First-principles data

According to PBEsol, TiMoN₂ (P-3m1) (at 10 GPa) has a cell volume per atom of 9 Å3/atom.

At the PBEsol level, GaScSi₂O₇ (C2) shows a hole eff. mass (directional harmonic avg.) of 2.101 m_0.

According to PBEsol, Hf₃SiO₄ (Imm2) has an electronic DOS in a window of about ±0.2 eV centered on the Fermi energy of 0.395 states/eV per atom.

According to WC, NiAs-type BeTe has an electronic DOS in a window of about ±0.2 eV centered on the Fermi energy of 0.152 states/eV per atom, an average Fermi velocity of 5.539 10⁵ m/s and a ΔE relative to the ZB phase of 431.4 meV atom⁻¹.

At the MACE-MPA-0 (machine-learned potential) level, Li₂LaIn (Fm-3m) shows a cell volume per atom of 22 Å3/atom.

At the GFN1-xTB (tight binding) level, WS₂ (P6₃/mmc) (+1.5% biaxial strain in the (0001) plane) shows a calculated electronic band gap of 1.5 eV. In experiments on unstrained WS2 (2H, P63/mmc), the band gap is 1.35 eV (single crystal, 300 K, indirect, optical absorption).

At the PET-MAD-S 1.6 (machine-learned potential) level, Li₂TiWO₆ (P4/m) shows a bulk modulus K of 152 GPa.

According to PBE+D3(BJ), Ga2SeS (R3m) has a calculated electronic band gap of 1.0 eV.

According to PBE0, cubic AlSb has a calculated electronic band gap of 2.5 eV. As measured, it has a band gap of 1.6 eV.

At the PBEsol level, a nanosheet of ordered InSe₀.₅S₀.₅ (+2% uniaxial strain in its plane, at right angles to a shortest lattice vector) shows an electron affinity (EA) of 4.5 eV.

At the PBEsol level, VOTe (Cmmm) shows a net magnetic moment μ of 0.4 μB per atom.

According to PET-MAD-S 1.6 (machine-learned potential), ordered Si₁.₅Ge₀.₅C (I-4m2) has a cell volume per atom of 13 Å3/atom.

According to LAK, Na2MoO4 (Fd-3m) has a conduction-band effective mass of 4.78 m_0.

According to RPBE, In2SbAs (P-4m2) (at 4 GPa) has a cell volume per atom of 32 Å3/atom.

At the LAK level, ordered Ta₀.₅Nb₀.₅C (P-6) (-1.6% biaxial strain in the (0001) plane) shows an electronic DOS in a window of about ±0.4 eV centered on the Fermi energy of 0.404 states/eV per atom.

According to r2SCAN, W₄Mo₃N₇ (P-6m2) has an a of 2.862 Å, a c-axis lattice parameter of 20.17 Å, a density of 13.01 g cm⁻³, a ⟨dNN⟩ of 2.171 Å, a shortest Mo–neighbor distance in the first coordination shell of 2.225 Å and a d_max from Mo to its first coordination shell of 2.239 Å.

At the LAK level, CsCl-type PdAl shows an electronic DOS in a window of about ±0.2 eV centered on the Fermi energy of 0.308 states/eV per atom and an average Fermi velocity of 10.84 10⁵ m/s.

According to PET-MAD-S 1.6 (machine-learned potential), GaAlAsSb (P3m1) (+3.6% uniaxial strain along [1-100]) has a cell volume per atom of 27 Å3/atom.

According to r2SCAN, Mo₂RhPt (Pmm2) (+1.6% biaxial strain in the (100) plane) has an electronic DOS in a window of about ±0.2 eV centered on the Fermi energy of 0.885 states/eV per atom.

At the PET-OMAD-S (machine-learned potential) level, Pb₂SnTiO₆ (Amm2) (-1% biaxial strain in the (001) plane) shows a ΔE vs. the undeformed cell of 1.664 meV atom⁻¹ and an average in-plane stress (tensile positive) of -1.807 GPa.

According to PET-OMat-S (machine-learned potential), IrPtCu (P3m1) has a heat of formation of 0.0 eV per atom.

According to LDA, B2 CoFe (Pm-3m) (at 4.5 GPa) has a net magnetic moment μ of 2.1 μB per atom. When CoFe (CsCl type (B2), Pm-3m) at ambient pressure is measured, the saturation moment per atom is 2.35 μB (atomically ordered).

At the PBE0 level, HfSi₃O₈ (C2/m) shows a calculated electronic band gap of 6.1 eV.

At the PBEsol level, ordered W₀.₄Mo₀.₆ (Fmmm) (remark: without LO-TO splitting) shows a maximum zone-center phonon frequency (no LO-TO splitting) of 257 cm⁻¹.

According to LDA, La4Y2O9 (R3) (remark: doubtful: it includes the strain energy of another functional's geometry) has a heat of formation of -3.8 eV per atom.

At the rVV10 level, PbBr2 (R-3m) (started as R-3m (form 1)) shows an a of 4.472 Å, a c-axis lattice parameter of 18.55 Å, a density of 5.691 g cm⁻³, a ⟨dNN⟩ of 3.083 Å and a minimum distance from Pb to any other atom of 3.083 Å. Experimentally, PbBr2 (Pnma) has a density of 6.667 g/cm³.

At the PBEsol level, LiC (Immm) (+1.2% biaxial strain in the (001) plane) shows a softest optical mode frequency at q = 0 (negative if unstable) of 295.6 cm⁻¹, a direction-averaged optical dielectric constant of 3.401 and a long-wavelength refractive index n∞ averaged over polarisation directions of 1.844.

At the PBEsol level, TaNbVN₃ (P-6) (-4.5% biaxial strain in the (0001) plane, other dimensions held) (remark: doubtful: the k-mesh, or the interpolation on it, may be too coarse) shows an electronic DOS in a window of about ±0.2 eV centered on the Fermi energy of 0.198 states/eV per atom.

According to LDA, Zr₂InC MAX phase (-3% uniaxial strain along [0001]) has an electronic DOS in a window of about ±0.2 eV centered on the Fermi energy of 0.313 states/eV per atom.

At the PET-OMat-S (machine-learned potential) level, C (R-3m) (started as R-3m (form 1)) (remark: doubtful: it includes the strain energy of another functional's geometry) shows a relative total energy (P63/mmc phase taken as zero) of -2.31 meV atom⁻¹.

At the PBE level, Pr2Cr17B3 (R-3m) shows an a of 8.947 Å and a c-axis lattice parameter of 12.60 Å.

According to PET-OMat-S+D3(BJ) (machine-learned potential), a sheet of Hf2TiS3Se3 (+1% biaxial strain in its plane) has a softest optical mode frequency at q = 0 (negative if unstable) of 52.86 cm⁻¹.